DFT results

## BiBaO2Br (I4mm, #107), on the lattice of BaBiO2I
evGW0@r²SCAN results
calculated band gap: 2.9 eV

## B2 AlNi (Pm-3m, #221), -1% uniaxial strain along [110]
mBEEF results
cell volume per atom: 12 Å3/atom
expt.: unstrained AlNi (Pm-3m): volume = 11.96 Å³/atom (diffraction)

## Ni3Sr2 (Immm, #71)
HSE06 results
density of states within about 0.2 eV of the Fermi energy: 0.427 states/eV per atom

## chalcopyrite InAgTe2
PET-OMat-S (machine-learned potential) results
cell volume per atom: 35 Å3/atom
expt.: volume = 33.02 Å³/atom (diffraction)

## CdHf5 (P4/mmm, #123)
PBEsol results
density of states within about 0.4 eV of the Fermi energy: 1.089 states/eV per atom
largest normal-mode wavenumber at the simulation cell's Brillouin-zone center: 147.4 cm^-1

## Hf2ScN (Cmmm, #65)
PBEsol results
cell volume per atom: 17 Å3/atom

## K3OI (P4/mmm, #123)
HSE06 results
calculated density: 2.852 g cm⁻³
average nearest-neighbour interatomic distance: 2.886 Å
unit cell dimension a: 5.331 Å
mean bond length between the I site and its 12 nearest neighbours: 3.770 Å

## In2GaP3 (P3m1), -1.5% biaxial strain in the (0001) plane
QSGW results
calculated band gap: 1.8 eV

## Sn5S2Se3 (I4/mmm, #139)
r²SCAN50 results
cell volume per atom: 27 Å3/atom

## NaHfZrN3 (C2/m)
r2SCAN results
remark: doubtful
CBM effective mass: 0.72 m₀

## VLi2NaS2Se2 (Cmm2, #35)
vdW-DF2 results
remark: doubtful
orientationally averaged effective hole mass (harmonic average): 2.557 m₀

## Ta3GeC (Cmcm)
r2SCAN results
lowest ω_opt(Γ) (< 0 if imaginary): 86.03 cm^-1